crystal	symmetry	theory	volume [Å³ per atom]	expt.
orthorhombic Rb2LiVO4 (rubidium lithium vanadium oxide)	Cmc21	r²SCAN+rVV10	16.5	volume = 17.05 Å³/atom (diffraction)
rhombohedral CuSb3 (copper antimonide)	R-3m	r²SCAN+rVV10	23.7	-
delta-tantalum mononitride	-	r²SCAN	10.6	TaN (P6/mmm): volume = 11.28 Å³/atom (diffraction)
rocksaline MgWN2	-	r²SCAN+rVV10	9.6	-
rhombohedral Pb2CdWO6 (lead cadmium tungsten oxide)	R3	HSE06	14.3	-
1T-TaSe2	P-3m1	vdW-DF3-opt2	21.6	TaSe2 (P63/mmc): volume = 21.75 Å³/atom (diffraction)
orthorhombic AcSnGe (actinium tin germanide)	Cmcm	r²SCAN	30.0	-
orthorhombic Pb2SnF6 (lead tin fluoride)	Aem2	r²SCAN+rVV10	16.4	-
Ag3TeI	Pmmn	r²SCAN+rVV10	24.7	-
Cd(NH3)I	C2/m	HSE06+D3	20.2	-
orthorhombic KSe (dipotassium diselenide)	Immm	r²SCAN+rVV10	35.7	-
hexagonal CsNbS2 (cesium niobium sulfide)	P63/mmc	r²SCAN+rVV10	22.2	-
AgAuCd2	Fm-3m	r²SCAN	18.7	volume = 18.35 Å³/atom (diffraction)
rhombohedral Ra3Sn2Te2 (radium tin telluride)	R-3m	vdW-DF3-opt2	42.1	-
Ca3Rh4Ge4	I-43m	r²SCAN	19.6	-
PuCo6Ni6B6	R-3m	r²SCAN	9.8	-